Simulation summary

At the GGA-PBE level, TaW (Cmmm) (-2.4% biaxial strain in the (100) plane) shows a mean atomic volume of 16.6 Å^3/atom.

According to PET-MAD-S 1.6 (machine-learned potential), CsCl-type SiRu (Pm-3m) has a polycrystalline longitudinal sound velocity of 6.795 km s⁻¹, a speed of sound (shear waves, polycrystal) of 3.857 km s⁻¹ and an elastic Debye temperature θD of 551.9 K.

At the GGA-PBEsol level, Hf2ZrMoN4 (P3m1) shows a mean atomic volume of 11.4 Å^3/atom.

At the DFT-LDA level, Sc6CoTe2 (P-62m) (-1.5% uniaxial strain along [0001], other dimensions held) shows a DOS near EF (about ±0.2 eV) of 1.246 states/eV per atom.

At the MACE-MPA-0 (machine-learned potential) level, TaW2 (Fmmm) (-1.2% biaxial strain in the (001) plane) (remark: without LO-TO splitting) shows a highest optical phonon frequency at Γ of 186 cm-1.

According to DFT-LDA, IrWO5 (Amm2) (+0.8% biaxial strain in the (001) plane) has a DOS near EF (about ±0.2 eV) of 0.270 states/eV per atom.

According to GGA-PBEsol, V5B2Si T2 phase (+3% uniaxial strain along [110]) has a DOS near EF (about ±0.4 eV) of 0.496 states/eV per atom, an elastic strain energy of 12.14 meV per atom and an applied uniaxial stress (σ > 0 for tension) of 11.67 GPa.

According to DFT-LDA, Pb2ZrTiO6 (I4/m) (+1.5% biaxial strain in the (001) plane) has a calculated E_gap of 1.89 eV.

Measurements on MoGe2 (Pnma) find a = 6.343, b = 3.451, c = 8.582 Å (diffraction, on the paper's own axes). Measurements on MoGe2 (β, MoSi2 type, I4/mmm) find a density of 8.91 g/cm³ (calculated from X-ray cell). At the GGA-PBEsol level, orthorhombic molybdenum digermanide shows a lattice constant a of 6.323 Å, a lattice parameter b of 3.435 Å, a cell length c of 8.550 Å, a calculated density of 8.630 g cm⁻³, an average nearest-neighbor distance of 2.577 Å and a shortest Mo–neighbor distance in the first coordination shell of 2.562 Å.

According to r²SCAN, W3MoSi8 (P2/m) (+3% biaxial strain in the (010) plane) has a lattice constant a of 4.651 Å, a lattice parameter b of 4.497 Å, a cell length c of 8.086 Å, a calculated density of 8.562 g cm⁻³, an average nearest-neighbor distance of 2.606 Å and a shortest Mo–neighbor distance in the first coordination shell of 2.606 Å.

At the GGA-PBEsol level, AlCu (R-3m) (on the lattice of PtCu) shows an average nearest-neighbor distance of 2.634 Å and an average distance from the Al site to its 12 nearest neighbors of 2.667 Å.

At the GGA-PBE level, LiAgNb2O6 (R3) (+3.6% biaxial strain in the (0001) plane, other dimensions held) shows a me* of 1.69 m_0.